Calculated properties

compound  symmetry  case  method  result  lab value
AgZn2GaTe4  I-42m  interstitial H  r²SCAN, against HSE06's band edges  position of the defect's donor level below E_CBM 0.73 eV; acceptor level position above E_v 0.93 eV; distance of the deepest charge transition level from the closer band edge 0.73 eV; H⁺ interstitial formation energy at the valence band edge 1.09 eV  -
SrCaBN2I  R3m, no. 160  -  r2SCAN  E_f -1.48 eV per atom  -
Sc2TiN3  I4/mmm, no. 139  (001) face  r2SCAN  workfunction 2.02 eV  -
TaAg6Al2  P4/nmm  -  r2SCAN  V/N 16.9 Å³/atom  -
Ag2HgSiO4  Fmm2, no. 42  -  HSE06 with spin-orbit coupling where it matters, at 300 K  electron density-of-states effective mass (HSE06) 0.33 m₀  -
TiSi2-type TiGe2  -  -  r²SCAN+rVV10  net magnetization 0.00 μB/atom  -
SrNiO2  Pnma, no. 62  nonmagnetic calculation  r2SCAN  E_f -2.08 eV per atom  -
Sc5Hf4N6  R-3m  -  r2SCAN  E_f -1.73 eV per atom  -
Ir2PbSn3Ge2  P21, no. 4  -  r2SCAN  V/N 21.4 Å³/atom  -
Ni8Al2Si  I4/mmm, no. 139  (114) face, nonmagnetic calculation  r2SCAN  workfunction 4.83 eV  -
InGaF4  Pnma  -  r2SCAN  E_f -2.56 eV per atom  -
LiPb3SiSe4Br3  P63, no. 173  As incorporated on the Se sublattice  the study of a defect (r²SCAN, against HSE06's band edges, with one trapped carrier's self-interaction removed)  defect formation energy at mid-gap under the most favorable growth conditions 0.65 eV; peak position of the acceptor luminescence band 1.69 eV  -
Li4P2Se6  P-31m, no. 162  -  HSE06  V/N 20.4 Å³/atom  -
NbVPt4  Pmmm, no. 47  -  HSE06  theoretical bandgap energy 0.00 eV  -
RbY21Ni14Si14Cl14  R-3, no. 148  -  r²SCAN+rVV10  shear modulus G 16 GPa; elastic modulus 38 GPa  -
ScIrAl2  Fm-3m, no. 225  -  r²SCAN+rVV10  shear modulus G 57 GPa; elastic modulus 153 GPa  -
LiMg7GeV15O32  Cm, no. 8  -  r²SCAN+U  shear modulus G 72 GPa; elastic modulus 188 GPa  -
Ru2ZnSn  P4/mmm  (110) surface  r²SCAN+rVV10  workfunction 4.65 eV  -
NaLi2CaAlSiN4  Pc, no. 7  -  an estimate of Ce³⁺'s light (PBEsol ΔSCF and a learned potential's force constants)  estimated Ce³⁺ Stokes shift 0.19 eV; predicted full width at half maximum of each of the two Ce³⁺ emission sub-bands at 300 K 183 meV  -
W3TeS5  Cm  -  DD-RSH-CAM with spin-orbit coupling  theoretical DD-RSH-CAM minimum direct gap minus fundamental gap 0.34 eV  -
InNb6Te3Se5  P-6  -  r2SCAN  bulk elastic modulus 79 GPa  -
Pb(CO3)2  P21/c, no. 14  -  r2SCAN  density 5.02 g/cm^3; E_hull (compound itself excluded from the hull) 75 meV per atom; atomisation energy per atom 5.11 eV per atom  -
Sc15VRu8Pt8  F-43m, no. 216  -  r2SCAN  bulk elastic modulus 161 GPa  -
NaLi2As  Fm-3m  -  DD-r²SCANH with spin-orbit coupling  theoretical bandgap energy 2.21 eV  -
RhBi2  P31m, no. 157  -  PBEsol  density 11.70 g/cm^3; E_hull (compound itself excluded from the hull) 41 meV per atom; N(E_F) 0.52 per eV per atom  RhBi2 (α, P21/c): density 12.06 g/cm³ (powder, 293 K, annealed at 250 C, immersion in CCl4)
Ta6Ni11CuHg2  P4mm, no. 99  -  r2SCAN  V/N 13.8 Å³/atom  -
Mn9Al  P21  -  r2SCAN  bulk elastic modulus 73 GPa  -
AgCuGaAlS4  I-4, no. 82  -  r²SCAN+rVV10  V/N 19.6 Å³/atom  -
YHfTaO6  Pna21, no. 33  -  HSE06, of the electrons alone, at long wavelengths  index of refraction 2.043; refractive index anisotropy (Δn) 0.031  -
CdAs2  I4122, no. 98  -  HSE06+D3  theoretical bandgap energy 0.93 eV  band gap 1.0 eV (298 K)
LiAgAlBS4  I-4, no. 82  -  r2SCAN  theoretical bandgap energy 3.05 eV  -
PbMg3Ti4O12  Im-3, no. 204  -  r2SCAN  bulk elastic modulus 207 GPa  -